Simulation summary

Calculations on tetragonal NdAlGe (space group I4₁md) with revPBE yield a volume of 22.9 A^3/atom. Experimentally, BeH2 (Ibam) has a volume of 8.09 Å³/atom (diffraction). With BEEF-vdW, we obtain for body-centered orthorhombic beryllium hydride a volume of 8.5 A^3/atom. Calculations on normal spinel ZFO with RPBE (remark: the highest polar mode's) yield a TO(Γ) frequency of 443 cm^-1. Measurements on Gd3Ga5O12 (Ia-3d) find a C44 of 90.2 GPa (garnet, single crystal, 293 K, sample labelled [100]). Calculations on Gd3Ga5O12 (space group Ia-3d) with rVV10 yield a second-order elastic constant C33 of 251 GPa, a second-order elastic constant C44 of 78.4 GPa and a second-order elastic constant C66 of 78.4 GPa. When CrBr3 (R-3) is measured, the volume is 25.74 Å³/atom (diffraction). Calculations on rhombohedral chromium(III) bromide with PBE0 yield a volume of 31.2 A^3/atom. With revPBE+D3, we obtain for filled skutterudite CeRu₄Sb₁₂ a volume of 22.9 A^3/atom. Experimentally, MoO3 (Pnma) has a = 13.867, b = 3.695, c = 3.957 Å (orthorhombic alpha-MoO3, powder, the setting, XRD Rietveld refinement, on the paper's own axes). Calculations on α-MoO3 (space group Pnma) with BLYP (remark: it relaxed far from the starting structure) yield a cell length a of 22.550 Å, a lattice constant b of 3.693 Å and a lattice parameter c of 3.972 Å. With DFT-HSE06, we obtain for NdB6 (space group Pm-3m) (on the r2SCAN structure) (remark: 4f levels left out) a theoretical E_g of 0.00 eV. Calculations on C14 ScMn2 (space group P63/mmc) with HSEsol yield a net spin moment of 0.00 μ_B/atom. When NaF (Fm-3m) is measured, the formation enthalpy is -136 kcal/mol (rock salt). Calculations on rock-salt NaF (space group Fm-3m) with r2SCAN+rVV10 yield a heat of formation of -2.98 eV per atom. In the lab, CoCl2 (R-3m) shows a formation enthalpy of -313 kJ/mol (CdCl2 type). Calculations on CdCl2-type cobalt dichloride (space group R3̄m) with MACE-MPA-0 (a learned potential that was trained on PBE), at its own relaxed structure and not DFT's yield a heat of formation of -0.54 eV per atom. With revPBE, we obtain for hafnium tin carbide MAX phase (space group P6₃/mmc) a second-order elastic constant C33 of 229 GPa, a second-order elastic constant C44 of 90.4 GPa and a second-order elastic constant C66 of 87.6 GPa. Measurements on NiS (P63/mmc) find a = 3.44, c = 5.35 Å (hexagonal). With DFT-PBEsol, we obtain for alpha-nickel monosulfide a cell length a of 3.405 Å and a lattice parameter c of 5.075 Å. Experimentally, LaRhO3 (Pnma) has a = 5.7, b = 7.897, c = 5.524 Å (294 K, diffraction, on the paper's own axes). Calculations on orthorhombic lanthanum rhodate with DFT-r2SCAN yield a cell length a of 5.749 Å, a lattice constant b of 7.902 Å and a lattice parameter c of 5.517 Å. With B3LYP, we obtain for monoclinic Ba₂CuTeO₆ (space group C2/m) (remark: it relaxed far from the starting structure) a cell length a of 10.808 Å, a lattice constant b of 5.726 Å, a lattice parameter c of 10.201 Å and a lattice parameter β of 105.84 degrees. When LaAu (Pnma) is measured, a = 7.605 Å (single crystal, 295 K, single-crystal X-ray diffraction, on the paper's own axes). With r2SCAN+D3, we obtain for orthorhombic LaAu (space group Pnma) a cell length a of 7.575 Å, a lattice constant b of 4.840 Å and a lattice parameter c of 5.908 Å. Calculations on C14 TiCr₂ (space group P6₃/mmc) with r2SCAN+D3 yield a spin magnetic moment μ_S on the titanium atom of 0.00 μB and a spin magnetic moment μ_S on the chromium atom of 0.00 μB. In the lab, Sn2S3 (Pnma) shows a volume of 23.28 Å³/atom (diffraction). Calculations on ottemannite tin sesquisulfide (space group Pnma) with PET-OMat (a learned potential that was trained on PBE), at its own relaxed structure and not DFT's yield a volume of 25.4 A^3/atom. Calculations on monoclinic CsSbSe₂ (space group P2₁/c) with DFT (LDA) yield a cell length a of 7.331 Å, a lattice constant b of 9.949 Å, a lattice parameter c of 7.341 Å and a lattice parameter β of 102.41 degrees. In the lab, AgGaS2 (I-42d) shows an electronic permittivity of 5.7 (chalcopyrite). With DFT-PBE, we obtain for chalcopyrite AGS (space group I4̄2d) an ε_∞ of 7.28. Calculations on Tl-2212 (Tl2212) with rVV10 yield a heat of formation of -1.70 eV per atom. Experiment gives PbS (Fm-3m) a zone-centre LO phonon of 212 cm⁻¹ (cubic). With B3LYP, we obtain for galena (lead sulphide) a maximum phonon frequency at Γ with the non-analytical term correction of 223 cm^-1 and a zone-center LO phonon frequency of 223 cm^-1. When NaNO2 (Imm2) is measured, the bulk modulus is 21.9 GPa (single crystal, X-ray diffraction in a diamond anvil cell). With MS2, we obtain for orthorhombic sodium nitrite (space group Imm2) a bulk modulus of 29 GPa. Experimentally, Ba (Im-3m) has a C44 of 10 GPa (bcc). With DFT-r2SCAN, we obtain for bcc barium metal a second-order elastic constant C33 of 12.7 GPa, a second-order elastic constant C44 of 9.0 GPa and a second-order elastic constant C66 of 9.0 GPa.